Calculated properties

Task: estimate the HSE12s result for orthorhombic Ir2PtCuAl4 [C222].
Answer: calculated band gap 0.00 eV

Task: estimate the RS-DDH result for K2NiF4-type barium orthoplumbate.
Answer: calculated band gap 2.90 eV
When it is measured, the band gap is 1.45 eV (powder, diffuse reflectance).

Q: What does SOGGA give for MgGe3S2Se2 [R-3m]?
A: The calculated band gap is 0.30 eV.

Q: What does HSE06 give for trigonal Hf2TiSiC4 [P3m1]?
A: The calculated band gap is 1.60 eV.